Compound; Space group; Case; experimental value; Method; Remark; Result
NiMnV2O7; C2; -; -; r²SCAN; -; maximum site-projected spin moment 4.261 μB
CoNiTi2O6; R3; -; -; GGA-PBE; -; maximum site-projected spin moment 2.538 μB
Rb2MnTe2; Ibam; -; -; GGA-PBE; -; maximum site-projected spin moment 4.116 μB
SrTi2ZrO6; P4/mmm; at 12 GPa; -; GGA-PBE; doubtful; maximum site-projected spin moment 0.000 μB
copper tungstate (CuWO4); P-1; under uniaxial strain of -0.5% in the [010] direction; unstrained CuWO4 (P-1): ordered moment = 0.67 μB (for Cu); GGA-PBE; -; "maximum site-projected spin moment 0.610 μB; energy relative to the unstrained structure 0.154 meV per atom; uniaxial stress (+ tensile, − compressive) -0.706 GPa"
SrTlVO4; P212121; -; -; PBE+U; -; maximum site-projected spin moment 0.000 μB
cubic double perovskite strontium nickel tungstate; -; P = 2 GPa; Sr2NiWO6 (tetragonal B-site ordered double perovskite, I4/m) at ambient pressure: ordered moment = 1.9 μB (for Ni, 1.5 K, neutron powder diffraction); r²SCAN; -; maximum site-projected spin moment 1.689 μB
nickel phosphorus triselenide (NiPSe3); R3; (0001) in-plane biaxial strain of +0.75%; -; DFT-LDA; -; maximum site-projected spin moment 0.923 μB
MnNiZn2Te4; Pmm2; -; -; GGA-PBE; doubtful; maximum site-projected spin moment 4.024 μB
LiLa2RuO6; P21/c; -; ordered moment = 2.2 μB (powder, for Ru, neutron diffraction); GGA-PBE; not the ground state; maximum site-projected spin moment 1.908 μB
iron (Fe); Fm-3m; -; Fe (fcc, Fm-3m): ordered moment = 0.7 μB (for Fe, metastable fcc phase); GGA-PBE; doubtful; maximum site-projected spin moment 1.002 μB
Na2MnV2O7; P-421m; -; -; r²SCAN; -; maximum site-projected spin moment 4.420 μB
Ba2CoB6O12; R-3; -; -; r²SCAN; -; maximum site-projected spin moment 2.730 μB
LaGdCuO4; I4mm; (001) in-plane biaxial strain of -0.75%; -; GGA-PBE; -; "maximum site-projected spin moment 6.766 μB; energy relative to the unstrained structure 1.881 meV per atom; direction-averaged in-plane stress σ_ip (positive for tension) -2.662 GPa"
BaMnSb2; I4/mmm; at 1 GPa; BaMnSb2 (I4/mmm): ordered moment = 3.95 μB (for Mn, at 4 K, by neutron diffraction, on a single crystal); PBE+U; -; maximum site-projected spin moment 4.357 μB
CuCr2O3; C2/m; -; -; DFT-LDA; -; maximum site-projected spin moment 2.857 μB